Calculated properties

crystal  space group  case  functional  result  expt.
tetragonal CuFeO2 (cuprous ferrite)  P42/mmc  -  HSE  site magnetic moment (max.) 3.76 μ_B; magnetization 0.00 T; energetic preference for ferromagnetism over the lowest-lying alternative ordering -229 meV per magnetic atom  CuFeO2 (delafossite, rhombohedral, R-3m): saturation moment per atom 1.25 μB (powder, in a saturating field, 8 K, pulsed-field magnetization); CuFeO2 (R-3m): ordered moment 4.4 μB (for Fe, by neutron diffraction)
hexagonal Al2S3 (aluminum sulfide)  P63mc  spin-restricted  r2SCAN+rVV10  ρ 2.55 g/cm3; atomization energy per atom 4.58 eV/atom  Al2S3 (P61): cohesive energy 4.59 eV per atom (heats of formation); Al2S3 (wurtzite): density 2550 kg/m³
monoclinic VMnLiF7  Cc  -  r2SCAN+U  shear modulus of elasticity 19 GPa; E 49 GPa  -
rhombohedral CrNaF6  R-3  -  r2SCAN+U  V/N 13.6 Å³ per atom  -
orthorhombic Mo2InFeMg2O8  Imm2  -  r2SCAN+U  site magnetic moment (max.) 3.78 μ_B; magnetization 0.00 T; energetic preference for ferromagnetism over the lowest-lying alternative ordering -191.7 meV per magnetic atom  -
tetragonal TaCo2Ge  I4/mmm  -  r²SCAN  shear modulus of elasticity 61 GPa; E 167 GPa  -
tetragonal Zn4CoLa2  P4/nmm  -  r²SCAN  shear modulus of elasticity 25 GPa; E 68 GPa  -
Ca3Rh4Sn13  Pm-3n  -  r²SCAN  bulk modulus B 80 GPa  -
monoclinic Sn2ZrSe6  P21/m  -  r2SCAN+rVV10  V/N 26.9 Å³ per atom  -
orthorhombic OsCr3O6F2  Immm  -  HSE  theoretical band gap 1.34 eV  -
monoclinic Zn3TeO6 (zinc orthotellurate)  C2  -  r²SCAN  V/N 11.5 Å³ per atom  Zn3TeO6 (C2/c): volume 11.32 Å³/atom (293 K, diffraction)
triclinic Mo4AlN8  P-1  spin-restricted  r²SCAN  ρ 5.22 g/cm3; atomization energy per atom 5.43 eV/atom  -